Computed values

ordered IrGe0.5Si0.5 [#4], (001) plane strained biaxially by -1.5% by PET-MAD-S 1.6 (machine-learned potential) -> mean atomic volume 13.9 Å³ per atom
ZnGeO3 [Pnma] by rigid-ion Morse (force field) -> mean atomic volume 9.3 Å³ per atom
Ge11Pb [#156] by GFN1-xTB (tight binding) -> mean atomic volume 25.6 Å³ per atom
Hf2NO [#166] by SevenNet-0 (machine-learned potential) -> mean atomic volume 11.5 Å³ per atom
NiAs-type chromium monoantimonide [#194], (0001)-layered antiferromagnetic order by PBEsol -> mean atomic volume 19.2 Å³ per atom; vs measured: CrSb (P63/mmc): volume = 19.88 Å³/atom (diffraction)
Mo3NbTa [#160], +1.2% [1-100] uniaxial strain by PBE -> mean atomic volume 16.7 Å³ per atom
Co3Sn2S2 [R-3m], -1% biaxial strain in the (0001) plane by MACE-MPA-0 (machine-learned potential) -> mean atomic volume 15.4 Å³ per atom; vs measured: unstrained Co3Sn2S2 (R-3m): volume = 15.54 Å³/atom (diffraction)
rutile tin(IV) oxide, (001) plane strained biaxially by +1% by PBEsol -> mean atomic volume 12.4 Å³ per atom; vs measured: unstrained SnO2 (P42/mnm): volume = 11.91 Å³/atom (diffraction)